compound	space group	system	experiment	method	remark	result
Sc2O3	Pbcn	-	Sc2O3 (Ia-3): electronic permittivity 4 (from n squared), refractive index 1.88 (at 550 nm)	DFT-PBEsol	-	wavenumber of the lowest-lying optical phonon at the Brillouin zone centre (negative if imaginary) 125.5 cm^-1; mean electronic dielectric constant ε_∞ 5.022; n_avg (long-wavelength limit, mean over directions) 2.241
La2InN	P6_3/mmc, No. 194	-	-	AM05	doubtful: it includes the strain energy of another functional's geometry	E_form -0.82 eV/atom
Ca3SnS4	P4/mmm, No. 123	-	-	hybrid DFT (HSE06)	-	computed minimum direct energy gap 0.760 eV
antifluorite K2O	Fm-3m	-	-	DSH	-	computed band gap 4.78 eV
Ni2AgGa	I4/mmm	-	-	DFT (r2SCAN)	-	computed band gap 0.00 eV
LiCu2Si	Fm-3m, No. 225	-	-	DFT-PBEsol	-	wavenumber of the lowest-lying optical phonon at the Brillouin zone centre (negative if imaginary) 141.4 cm^-1; e-ph coupling constant 0.269; electron mean free path (EMFP) at 300 K 18.96 nm
BTe	Fmm2, No. 42	-	-	rVV10	-	volume per atom 21.6 Å^3/atom
MoSiSb	P4/nmm, No. 129	-	-	DFT (r2SCAN)	-	ρλ product along [001] 25.05 10⁻¹⁶ Ω m²
n = 2 Ruddlesden–Popper Sr3Ti2O7	-	-1.6% biaxial strain in the (001) plane	unstrained Sr3Ti2O7 (Ruddlesden-Popper n=2, I4/mmm): a = 3.899, c = 20.308 Å	DFT (r2SCAN)	-	unit-cell edge length a 3.840 Å; lattice parameter c 20.57 Å; density 5.154 g/cc; nearest-neighbor distance averaged over all atoms 2.099 Å; shortest center-to-vertex distance in the Ti coordination polyhedron 1.920 Å; longest Ti bond length in the first coordination shell 2.003 Å
orthorhombic NiGe	Pnma, No. 62	-1% uniaxial strain along [001]	NiGe (Pnma): a = 5.4, b = 3.45, c = 5.85 Å (powder, X-ray diffraction, on the paper's own axes)	DFT (r2SCAN)	-	unit-cell edge length a 5.302 Å; lattice constant b 3.476 Å; lattice parameter c 5.748 Å; density 8.234 g/cc; nearest-neighbor distance averaged over all atoms 2.322 Å; shortest center-to-vertex distance in the Ni coordination polyhedron 2.322 Å
RbAcSeTe	R3m, No. 160	on the lattice of KAcSeTe	-	DFT (r2SCAN)	-	nearest-neighbor distance averaged over all atoms 3.264 Å; average of the 6 shortest interatomic distances from the Rb site 3.527 Å
wurtzite ZnS	-	-	volume 19.81 Å³/atom (diffraction)	vdW-DF-cx	-	volume per atom 20.0 Å^3/atom
LiAs3O8	C2/m	-	-	DFT-PBEsol	-	G_Hill 26.55 GPa; Young's modulus (Voigt–Reuss–Hill average) 64.58 GPa; Voigt-Reuss-Hill Poisson ratio ν_VRH 0.216; polycrystalline longitudinal elastic wave velocity v_l 4.237 km s⁻¹; S-wave velocity of the polycrystalline material 2.550 km s⁻¹; θ_D from the mean sound velocity 364.8 K
Zn3SnTe4	I-42m	-	-	DFT-PBEsol	-	wavenumber of the lowest-lying optical phonon at the Brillouin zone centre (negative if imaginary) 23.30 cm^-1
FeB2O4	C2/c, No. 15	-	-	hybrid DFT (HSE06)	not the ground state	volume per atom 8.1 Å^3/atom
Cu2SiS2Se	Imm2, No. 44	-	-	M11-L	-	computed band gap 0.72 eV